| compound | symmetry | functional | remark | result | experimental value |
|---|---|---|---|---|---|
| CuTc2O8 | P-1 | r²SCAN+rVV10 shifted to the HSE06 gap | - | long-wavelength limit of the optical refractive index n_∞ 2.08; high-frequency relative permittivity 4.32; 589 nm refractive index 2.14; static electronic birefringence 0.073; optical anisotropy Δn (589 nm) 0.094; V_d 26 | - |
| Fe7SnN2 | P4/mmm | DFT (r2SCAN) | - | Drude plasma energy ħΩ_p 2.33 eV; RMS Fermi velocity 2.30 ×10⁵ m/s; figure of merit ρ_0λ 23.3 ×10⁻¹⁶ Ω m²; smallest principal plasma frequency 1.77 eV; ω_p,max 2.56 eV; ρλ product along the best axis 19.6 ×10⁻¹⁶ Ω m² | - |
| Ba2MgIn3Al4 | P-4m2 | DFT (r2SCAN) | - | resistivity–mean free path product along the worst axis 112 ×10⁻¹⁶ Ω m² | - |
| VFe4Co | P4/mmm | r²SCAN + spin-orbit coupling | - | anisotropy constant K -0.75 MJ/m³; magnetic anisotropy energy (MAE) -0.055 meV per magnetic atom; spin magnetisation 1.72 T | - |
| YCdIO6 | P-31c | DFT (r2SCAN) | - | valence-band hole effective mass within the ab plane 6.4 mₑ; m_h* along c 3.0 mₑ | - |
| BaIn2Ge2 | I4/mmm | DFT (r2SCAN) | - | wavelength of the dip in reflectivity 700 nm; R_min at the reflectivity dip 48 % | - |
| Ta12WO33 | C2 | DFT (r2SCAN) | - | hole effective mass along [010] 4.1 mₑ | - |
| magnesium hexafluorogermanate | R-3 | DFT (r2SCAN) | - | m_e* (DOS) 0.65 mₑ; effective density of states for electrons at T = 300 K 1.3e+19 per cm³; energy difference between the first and second conduction bands 4.98 eV; m_h 13 mₑ; valence-band density-of-states effective mass 24 mₑ; effective density of states for holes at T = 300 K 2.9e+21 per cm³ | - |
| U2Co3Si | P6_3/mmc | DFT (r2SCAN) | - | NN Co–Si separation 2.38 Å; minimum U–U interatomic distance 2.61 Å | - |
| Ra(OH)2·H2O | P2_1/m | DFT (r2SCAN) | - | average volume per atom 11.4 Å³/atom | - |
| CaHf2Pt2 | I4/mmm | DFT (r2SCAN) | metallic, and in good metals electrons carry most of the heat | B/G ratio 2.83; longitudinal elastic wave velocity (v_l) 3.88 km s⁻¹; shear-wave speed c_s 1.90 km s⁻¹; Debye velocity 2.14 km s⁻¹; Debye temperature 225 K; lower limit of lattice thermal conductivity 0.53 W/(m·K) | - |
| LaPtCuIn5 | Imm2 | DFT (r2SCAN) | - | C44 29.9 GPa; C55 29.5 GPa; C66 38.9 GPa | - |
| LaPtAg2 | Cmcm | DFT (r2SCAN) | - | n(La 5d) per atom summed over filled states 2.2; DOS-weighted average of E − E_F over occupied La 5d states -2.71 eV; n(La 4f) per atom summed over filled states 0.2; DOS-weighted average of E − E_F over occupied La 4f states -2.48 eV; n(Pt 5d) per atom summed over filled states 9.1; DOS-weighted average of E − E_F over occupied Pt 5d states -2.92 eV | - |
| SrMnTa2N4 | Cmcm | DFT (r2SCAN) | - | average volume per atom 11.9 Å³/atom | - |
| C12H26Cl4N2O2Pt | P-1 | r²SCAN+rVV10 shifted to the HSE06 gap | - | direct absorption onset at α = 1 μm⁻¹ 3.83 eV; computed absorption edge offset above E_g 0.24 eV; direct absorption onset at α = 10 μm⁻¹ 4.34 eV; direct absorption coefficient at 589 nm 0.00 per μm; photovoltaic efficiency limit of a 0.5 μm film from direct optical transitions 0.3 % | - |
| Li2MoOF5 | Cm | r²SCAN+U | - | n(Mo 4d) per atom summed over filled states 3.3; DOS-weighted average of E − E_VBM over occupied Mo 4d states -4.49 eV; n(O 2p) per atom summed over filled states 4.6; DOS-weighted average of E − E_VBM over occupied O 2p states -3.42 eV; n(F 2p) per atom summed over filled states 5.6; DOS-weighted average of E − E_VBM over occupied F 2p states -3.92 eV | - |
| Pd6AuAl | P4/mmm | DFT (r2SCAN) | - | unscreened Drude plasma frequency ħω_p 5.55 eV; smallest eigenvalue of the unscreened plasma frequency tensor 5.49 eV; −Re(ε)/Im(ε) at a wavelength of 633 nm 0.54; solar absorptance α_s (opaque) 32 %; luminous transmittance of a 10 nm thick film 26 %; spectral extent of optical hyperbolicity 0.00 eV | - |
| ZnSnP14 | Pnma | hybrid DFT (HSE06) | - | bandgap calculated with spin–orbit coupling (SOC) 1.88 eV | band gap = 1.6 eV |
| CoIn2IO8 | Cmmm | DFT (r2SCAN) | - | abs(C_Q) for In 151 MHz; highest In NQR frequency 24.8 MHz; principal EFG component V_zz at the I site 5.82 ×10²¹ V/m²; EFG asymmetry parameter η at the I site 0.08; abs(C_Q) for I 96.9 MHz; highest I NQR frequency 29.0 MHz | - |
| ScTi3Sb2 | I4mm | DFT (r2SCAN) | - | 450 nm reflectance 40 %; 550 nm reflectance 43 %; 633 nm reflectance 48 %; 650 nm reflectance 49 % | - |
| Zr3TaN4 | R-3m | DFT (r2SCAN) | - | imaginary part of the interband dielectric function at 3 eV 1.4; imaginary part of the interband dielectric function at 5 eV 3.5 | - |
| RuSb2Te | Immm | hybrid DFT (HSE06) | - | bandgap calculated with spin–orbit coupling (SOC) 0.00 eV | RuSb2Te (skutterudite, Im-3): band gap = 1.2 eV |
| Rh3PdZn4 | I4/mmm | DFT (r2SCAN) | - | unscreened Drude plasma frequency ħω_p 5.27 eV; smallest eigenvalue of the unscreened plasma frequency tensor 4.89 eV; energy of the lowest plasmon mode 19.11 eV; −Re(ε)/Im(ε) at a wavelength of 633 nm 0.12; solar absorptance α_s (opaque) 38 %; luminous transmittance of a 10 nm thick film 27 % | - |
| SrY4S6 | Cmcm | DFT (r2SCAN) | - | average volume per atom 23.4 Å³/atom | - |
| CaAuScSe3 | P21/m | DFT (r2SCAN) | - | average volume per atom 22.8 Å³/atom | - |
| ordered SrTe0.5Se0.5 | P4/mmm | hybrid DFT (HSE06) | - | computed energy gap 2.66 eV | - |
| LuRh3 | Pm-3m | hybrid DFT (HSE06) | - | computed energy gap 0.00 eV | - |
| anti-ThCr2Si2-type Dy2BiO2 | - | DFT (r2SCAN) | - | abs(C_Q) for O 0.631 MHz; highest O NQR frequency 0.189 MHz | - |
| antiperovskite Ti3InC | - | DFT (r2SCAN) | - | formation enthalpy -0.65 eV atom⁻¹ | - |
| BaLaCdNbO6 | P1 | DFT (r2SCAN) | - | formation enthalpy -2.93 eV atom⁻¹ | - |
| Ca4Nb2O9 | P-1 | r²SCAN shifted to the HSE06 gap | - | direct absorption onset at α = 1 μm⁻¹ 4.74 eV; computed absorption edge offset above E_g 0.67 eV; direct absorption onset at α = 10 μm⁻¹ 5.16 eV; direct absorption coefficient at 589 nm 0.00 per μm; photovoltaic efficiency limit of a 0.5 μm film from direct optical transitions 0.0 % | - |
| Sc2ZrAg | Imm2 | DFT (r2SCAN) | - | average volume per atom 21.9 Å³/atom | - |